Computed values

HSE06@PBE gives rhombohedral Mg2SSe (space group R3m) (at 3 GPa) a computed band gap E_g of 3.8 eV.

PBE predicts that rhombohedral aluminum phosphide (space group R-3m) (on the lattice of GaP) has a computed band gap E_g of 0.6 eV. As measured, unstrained AlP (F-43m) has a band gap of 2.45 eV (300 K, indirect absorption edge).

optB88-vdW predicts that CuAu-ordered copper indium diselenide (+2% uniaxial strain along [001]) has a computed band gap E_g of 0.0 eV. Experiment gives unstrained CuInSe2 (I-42d) a band gap of 1.0 eV.

r²SCAN+D3(BJ)-ATM gives orthorhombic Ga3P2As (space group Imm2) a computed band gap E_g of 1.7 eV.

PBEsol predicts that hexagonal Zn2SSe (space group P6_3mc) has a computed band gap E_g of 1.4 eV.

PBE gives SnWS5 (space group C2) a computed band gap E_g of 0.3 eV.

PBEsol predicts that orthorhombic yttrium niobate (space group Cmmm) has a computed band gap E_g of 2.3 eV. Measurements on YNbO4 (C2/c) find an optical gap of 4.3 eV (luminescence excitation spectrum).

PBEsol predicts that monoclinic aluminum gallium arsenide AlGaAs2 (space group Cm) (Cm order with 50% unlike pairs) has a computed band gap E_g of 0.8 eV.

HSE06@PBE gives tetragonal tungsten triselenide (space group P4/ncc) (-1.5% biaxial strain in the (001) plane) a computed band gap E_g of 0.8 eV.

LDA predicts that hexagonal potassium silver sulfide K5AgS3 (space group P-62m) (on the lattice of K5AgSe3) has a computed band gap E_g of 0.9 eV.

PBE gives WAsI (space group P-6m2) (at 2 GPa) a computed band gap E_g of 0.0 eV.

rVV10 gives Pt2Si3C3Sn2 (space group P3m1) a computed band gap E_g of 0.0 eV.

PBE0 predicts that cubic magnesium cadmium scandium selenide MgCdSc4Se8 (space group F-43m) has a computed band gap E_g of 2.4 eV.

PBE gives rhombohedral dibarium nitride (space group R-3m) (at 2 GPa) a computed band gap E_g of 0.0 eV. In the lab, Ba2N (R-3m) at ambient pressure shows a band gap of 0 eV (metallic, no gap).

GW (G0W0 from PBE) gives trigonal indium aluminum nitride InAlN2 (space group P3m1) (at 20 GPa) a computed band gap E_g of 2.3 eV. In the lab, Al0.5In0.5N (alloy, wurtzite, P63mc) shows an optical gap of 2.56 eV (film, sputtered on sapphire, degenerate n-type 10^20-10^21 cm-3, Burstein-Moss shifted).

HSEsol gives tetragonal potassium lanthanum titanium oxide KLaTi2O6 (space group P4/mmm) (P4/mmm order with 33% unlike pairs) a computed band gap E_g of 3.4 eV.